Computed values

Calculations on tetragonal Na3AsS4 (space group P-42_1c, No. 114) (at a pressure of 3 GPa) with DFT-LDA yield a volume of 19 Å³/atom. With DFT (PBEsol), we obtain for marcasite FeS2 (space group Pnnm, No. 58) a volume of 13 Å³/atom. Measurements on it find a volume of 13.61 Å³/atom (diffraction). With DFT (PBEsol), we obtain for monoclinic Ni3Al4 (space group C2/m, No. 12) (-1% [010] uniaxial strain) a volume of 14 Å³/atom. With DFT (PBEsol), we obtain for Mg2SSe (space group P3m1) a volume of 24 Å³/atom. Calculations on D022 TiAl3 (biaxial ε_∥ = -3%, (001) plane) with EAM (force field) (remark: doubtful: it relaxed to a cell whose proportions differ from the given one's by over 8%) yield a volume of 16 Å³/atom. With AM05, we obtain for tetragonal Tl2Te5 (space group I4/m, No. 87) a volume of 35 Å³/atom. Calculations on cubic perovskite KPbCl3 with optB88-vdW yield a volume of 36 Å³/atom. Calculations on α-Sn with MACE-MPA-0 (machine-learned potential) yield a volume of 36 Å³/atom. Experimentally, it has a volume of 34.19 Å³/atom (diffraction). With rigid-ion Morse (force field), we obtain for orthorhombic ordered Ba0.5Ca0.5TiO3 (space group Imm2, No. 44) (biaxial ε_∥ = -2%, (001) plane) (remark: doubtful) a volume of 12 Å³/atom. With MACE-MPA-0 (machine-learned potential), we obtain for Zr2GaS3 (space group P-3m1) (at 0.5 GPa) (remark: doubtful: it relaxed to a cell whose proportions differ from the given one's by over 8%) a volume of 20 Å³/atom. Calculations on monoclinic Mn4CdO8 (space group C2/m, No. 12) with revPBE yield a volume of 13 Å³/atom. With PET-OMAD-S (machine-learned potential), we obtain for orthorhombic ordered Zr0.5Ti0.5Si (space group Pmmn, No. 59) a volume of 16 Å³/atom. Calculations on orthorhombic AuCu3Sn4 (space group Pmma, No. 51) with r2SCAN meta-GGA yield a volume of 20 Å³/atom. With DFT (PBEsol), we obtain for orthorhombic ordered W0.75Mo0.25Ge0.25Si1.75 (space group Imm2, No. 44) (biaxial ε_∥ = +1.2%, (001) plane) a volume of 14 Å³/atom. Calculations on tetragonal PdSe (space group P4_2/m, No. 84) (-2.4% [110] uniaxial strain) with CHGNet 0.3.0 (machine-learned potential) yield a volume of 21 Å³/atom. In the lab, unstrained PdSe (P42/mbc) shows a volume of 19.50 Å³/atom (153 K, diffraction). Calculations on defect chalcopyrite CdAl2Se4 with DFT (PBEsol) yield a volume of 25 Å³/atom. As measured, it has a volume of 25.20 Å³/atom (diffraction). With SevenNet-l3i5+D3(BJ) (machine-learned potential), we obtain for orthorhombic ordered In0.5Al0.5P0.5Sb0.5 (space group Pmm2, No. 25) (biaxial ε_∥ = -0.75%, (010) plane) a volume of 27 Å³/atom. With rev-vdW-DF2, we obtain for orthorhombic Li2PtO2 (space group Immm, No. 71) a volume of 11 Å³/atom. With r2SCAN meta-GGA, we obtain for cubic Na2LiScCl6 (space group Fm-3m, No. 225) a volume of 24 Å³/atom. With rev-vdW-DF2, we obtain for trigonal CuAgB2C2 (space group P-3m1, No. 164) a volume of 10 Å³/atom. Calculations on trigonal FeCoNi (space group P3m1, No. 156) (biaxial ε_∥ = +1%, (0001) plane) with MEAM (force field) yield a volume of 11 Å³/atom. With DFT (PBEsol), we obtain for hexagonal ordered Co2Ge0.5Si0.5 (space group P-6m2, No. 187) a volume of 11 Å³/atom. With GFN1-xTB (tight binding), we obtain for orthorhombic AlB5N3P3 (space group Amm2, No. 38) (remark: doubtful: it relaxed to a cell whose proportions differ from the given one's by over 8%) a volume of 13 Å³/atom. With r2SCAN meta-GGA, we obtain for orthorhombic PbSnSTe (space group Pmm2, No. 25) (biaxial ε_∥ = +3%, (001) plane) a volume of 32 Å³/atom. With DFT (PBE), we obtain for orthorhombic ordered PbZrSe1.5Te1.5 (space group Amm2, No. 38) a volume of 36 Å³/atom. Calculations on GaAs with DFT (PBE) yield a volume of 24 Å³/atom. As measured, GaAs (F-43m) has a volume of 22.59 Å³/atom (diffraction). With rVV10, we obtain for hexagonal BN (space group P6_3/mmc, No. 194) a volume of 9 Å³/atom. Measurements on BN (P63/mmc) find a volume of 9.04 Å³/atom (diffraction). With MACE-MPA-0 (machine-learned potential), we obtain for trigonal PdCr2RuP4 (space group P-3m1, No. 164) a volume of 13 Å³/atom. Calculations on monoclinic ordered Sn0.25Ge1.75Pb (space group Cm, No. 8) with PET-MAD-S 1.6 (machine-learned potential) yield a volume of 30 Å³/atom. With DFT (PBE), we obtain for CsCl-type TlBr a volume of 33 Å³/atom. Experimentally, it has a volume of 31.52 Å³/atom (diffraction). With DFT (PBEsol), we obtain for tetragonal MnFeNi6 (space group P4/mmm, No. 123) (biaxial ε_∥ = +1.2%, (110) plane) a volume of 11 Å³/atom. With DFT (PBEsol), we obtain for monoclinic ordered Ga2.5Al0.5NP2 (space group Cm, No. 8) a volume of 17 Å³/atom.